First-principles data

Formula; Symmetry; expt.; Theory; Isotropic shear modulus [GPa]; Isotropic Young's modulus [GPa]; Isotropic Poisson's ratio; Elastic constant C11 [GPa]; Elastic constant C12 [GPa]; Elastic constant C13 [GPa]
Ca(OH)2; P-3m1; shear modulus = 20.9 GPa (single crystal, Brillouin scattering), Young's modulus = 52.2 GPa (single crystal, Brillouin scattering), Poisson's ratio = 0.305, C11 = 99.28 GPa (portlandite), C12 = 36.18 GPa (portlandite), C13 = 8.4 GPa (single crystal, Brillouin scattering); r²SCAN+D3; 25.1; 62.9; 0.255; 113; 36.6; 15.7